crystal & symmetry & case & theory & remark & result & observed \\
\hline
AlTaO$_4$ (aluminum tantalate) & I4$_1$md & - & DFT (PBEsol) & - & orientationally averaged effective hole mass (harmonic average) 1.814 m_e; highest phonon frequency at q = 0 for the cell used in the calculation 874.3 1/cm & - \\
Al1 As4 Ga4 P1(100) surface & I$\bar{4}$m2 & 8.0 Å thick film & DFT (PBEsol) & - & mean nearest-neighbor separation 2.408 Å; film thickness t from the outermost nuclear positions 6.611 Å; minimum atomic pair distance r$_{min}$ 2.325 Å & - \\
MnNiAl2 & P4/mmm & (110) surface, 7.9 Å film & DFT (PBE) & - & magnetization M 0.68 μB per atom & - \\
As2Se3 & P21/c & - & r2SCAN meta-GGA & doubtful: it includes the strain energy of another functional's geometry & formation enthalpy -0.10 eV/atom & formation enthalpy -85.9 kJ/mol (at 298 K, by fluorine combustion calorimetry) \\
ordered InSb$_{0.875}$As$_{0.125}$ & Fmm2 & - & DFT (PBEsol) & - & V/N 33.8 Å³ per atom & - \\
MnP-type NiSi & Pnma & (001) surface, 8.4 Å film & DFT (PBE) & - & surface formation energy 1.88 J/m^2 & - \\
Cs$_2$ScTlCl$_6$ (cesium scandium thallium chloride) & Fm$\bar{3}$m & - & rSCAN & - & theoretical band-gap energy 3.61 eV & - \\
monoclinic ZrO2 & P21/c & (010) surface, 5.2 Å film & DFT-LDA & - & theoretical direct gap E$_g$,dir 2.274 eV & bulk ZrO2 (monoclinic, P21/c): smallest direct gap 5.3 eV (electron energy loss spectroscopy) \\
Ge4 S1 Se2 Te1 & Pm & - & rVV10 & - & volumetric mass density 4.917 g/cc; mean nearest-neighbor separation 2.587 Å; unit cell dimension a 4.572 Å; length of lattice vector b 3.973 Å; c lattice constant 11.31 Å; β (conventional cell) 90.77 ° & - \\
Ga3 P1 Sb2 & P3m1 & substitutional Se impurity at the P site (SeP) (site 1 of 2), substituted fraction x = 1/6 & DFT (PBE) & - & substitution energy E$_{sub}$ -0.16 eV & - \\
Cs1 S4 Sb2 & P$\bar{1}$ & neutral Sb monovacancy (VSb) (site 2 of 2), 28-site supercell & DFT (PBE) & - & mean outward relaxation of the nearest neighbours around the defect 0.339 Å; maximum displacement of a host atom from its unrelaxed position 1.414 Å & - \\
NiPt intermetallic & P$\bar{6}$m2 & (11$\bar{2}$0) facet, 5.4 Å thick film & DFT (PBE) & - & surface formation energy 1.90 J/m^2 & - \\
SrRh$_2$Ge$_2$ (strontium rhodium germanide) & I4/mmm & (101) facet, 3.9 Å thick film & DFT (PBE) & - & mean nearest-neighbor separation 2.558 Å; film thickness t from the outermost nuclear positions 3.310 Å; minimum atomic pair distance r$_{min}$ 2.350 Å & - \\
MgSiN2 & P3m1 & (11-20) surface, 9.3 Å film & DFT (PBE) & - & theoretical band-gap energy 1.68 eV & bulk MgSiN2 (Pna21): band gap 5.6 eV (X-ray emission and absorption) \\
CuPt-ordered InP$_{0.5}$As$_{0.5}$(11$\bar{2}$0) surface & R3m & 6.3 Å thick film & r2SCAN meta-GGA & - & VBM depth below vacuum 5.27 eV & - \\
C2 Si1 Ta1 & R3m & - & DFT (PBE) & - & unit cell dimension a 3.212 Å; c lattice constant 16.70 Å; volumetric mass density 7.783 g/cc; mean nearest-neighbor separation 1.969 Å; minimum atomic pair distance r$_{min}$ 1.930 Å & - \\
fluorite-type barium chloride & - & - & PET-MAD-S 1.6 (machine-learned potential) & - & V/N 32.9 Å³ per atom & volume 32.95 Å³/atom (diffraction) \\
Ge5 Si1(100) surface & I$\bar{4}$m2 & film thickness: 6.0 Å, termination: H & HSE06@PBE & - & VBM depth below vacuum 4.94 eV & - \\
NbRh intermetallic & - & (110) film, slab thickness of about 8 Å & rSCAN & - & work function φ 4.49 eV & - \\
ordered Ge$_{0.4}$Si$_{0.6}$(001) surface & C2/m & film thickness: 10.7 Å, termination: H & HSE06@PBE & - & theoretical direct gap E$_g$,dir 1.968 eV & - \\
chalcopyrite zinc silicon phosphide(110) surface & I$\bar{4}$2d & 9.6 Å thick film & DFT (PBE) & - & mean nearest-neighbor separation 2.264 Å; film thickness t from the outermost nuclear positions 8.486 Å; minimum atomic pair distance r$_{min}$ 2.153 Å & - \\
GeSiO4 & P-421m & neutral H interstitial, 24-atom cell, from the pure elements & DFT (PBEsol) & - & formation energy 2.71 eV & - \\
C1 Re2 Si1 Y1 & Cmcm & - & r²SCAN+rVV10 & doubtful: it includes the strain energy of another functional's geometry & formation enthalpy -0.56 eV/atom & - \\
wurtzite CdS & P63mc & Mn substituting for Cd, 1 in 18 & DFT (PBEsol) & - & net spin magnetization integrated over the cell 5 Bohr magnetons; maximum local spin moment 4.497 Bohr magnetons & - \\
ordered Pt$_2$Ge$_{0.5}$Si$_{0.5}$ & Cmmm & neutral Ge monovacancy (VGe), 24-site supercell, all Δμ = 0 relative to the elemental phases & r2SCAN meta-GGA & - & formation energy 2.02 eV & - \\
Ag$_3$Al intermetallic & Pmmn & (100) facet, 6.9 Å thick film & r2SCAN meta-GGA & - & work function φ 4.62 eV & - \\
Sc4InN5 & Immm & Hf substituting for Sc (site 2 of 2), 25% Hf & r2SCAN meta-GGA & - & unit cell dimension a 3.213 Å; length of lattice vector b 4.519 Å; c lattice constant 16.12 Å; ⟨d$_{NN}$⟩ (dopant site, 6-fold coordination) 2.237 Å; volume change per atom -0.102 % & - \\
ordered Hf$_{0.2}$Zr$_{0.8}$Se$_2$ & R$\bar{3}$m & neutral Se monovacancy (VSe) (site 3 of 5), 45-site supercell, all Δμ = 0 relative to the elemental phases & PET-MAD-S 1.6 (machine-learned potential) & - & formation energy 0.22 eV & - \\
Br2 Ge1 I2 Sn1 & P2/m & sheet, 3-layer slab & r²SCAN+rVV10 & - & VBM depth below vacuum 5.99 eV & - \\
CoZn$_4$O$_5$ (cobalt zinc oxide) & Immm & - & DFT-LDA & - & theoretical band-gap energy 0.00 eV & Zn0.8Co0.2O (alloy, wurtzite, P63mc): band gap 3.17 eV (nanostructure, UV-Vis absorption) \\
ordered SnS$_{1.25}$Se$_{0.75}$ & R3m & neutral Se antisite on the S site (SeS) (site 3 of 3), 24-site supercell, all Δμ = 0 relative to the elemental phases & DFT (PBE) & - & formation energy 0.05 eV & - \\
WHfSe$_4$ (tungsten hafnium selenide) & P1 & - & rev-vdW-DF2 & - & V/N 22.2 Å³ per atom & - \\